Calculated properties

Task: estimate the r²SCAN result for monoclinic Ti6C5S (space group C2/m) (at 9 GPa).
Answer: longest distance from Ti to its first shell of neighbours 2.342 Å and change in volume -3.588 %

Task: estimate the v2-sregTM result for Ir2HgGa (space group P42/mmc).
Answer: computed band gap 0.0 eV

Task: estimate the rVV10 result for S (space group I4/mmm) (at 1 GPa).
Answer: density of states within about 0.2 eV of the Fermi level 0.349 states/eV per atom and mean Fermi velocity 8.255 10⁵ m/s

Q: What does HSE give for trigonal GeSb4S7 (space group P-3m1) (remark: doubtful: it includes the strain energy of another functional's geometry)?
A: The formation energy is -0.1 eV per atom.

Task: estimate the HSE result for hexagonal Mn3Ga (space group P63/mmc).
Answer: magnetic moment 2.5 μB per atom
Measurements on Mn3Ga (D0_22, I4/mmm) find a saturation moment per atom of 0.1 μB.

Q: What does r²SCAN+rVV10 give for Nb3AlN2 (space group P63/mmc)?
A: The computed band gap is 0.0 eV.

Q: What does MACE-MPA-0 (machine-learned potential) give for trigonal Cu7Ag2 (space group P-31m)?
A: The formation energy is 0.1 eV per atom.

Task: estimate the HSE result for baddeleyite-type TiO2 (+2% axial strain in the [010] direction).
Answer: electron effective mass 1.67 electron masses
Experiment gives unstrained TiO2 (anatase, I41/amd) an electron mass of 1 m_e (smallest effective mass, slightly oxygen-deficient).

Task: estimate the HSE result for trigonal Mn5HgS4Se2 (space group P3m1).
Answer: computed band gap 1.2 eV

Task: estimate the PET-MAD-S 1.6+D3(BJ) (machine-learned potential) result for monoclinic C2H6Cl2SO (space group P21) (at 2 GPa).
Answer: volume 11 Å³ per atom

Task: estimate the DFT-LDA result for rhombohedral ZnTe (space group R3m).
Answer: elastic constant C33 107.0 GPa, elastic constant C44 21.79 GPa, Poisson's ratio (Hill average) 0.296, longitudinal speed of sound in a polycrystal 3.915 km/s, transverse speed of sound in a polycrystal 2.108 km/s and elastic Debye temperature 232.6 K
In the lab, ZnTe (F-43m) shows a Poisson's ratio of 0.31, a longitudinal speed of sound of 3.8 km/s (298 K) and a Debye temperature of 225.3 K (from elastic constants, ultrasonic elastic constants at low temperature).

Q: What does HSE give for Magnéli phase Ti9O17 (biaxially strained by -1% in the (010) plane)?
A: The volume is 10 Å³ per atom.
When unstrained Ti9O17 (P-1) is measured, the volume is 10.45 Å³/atom (diffraction).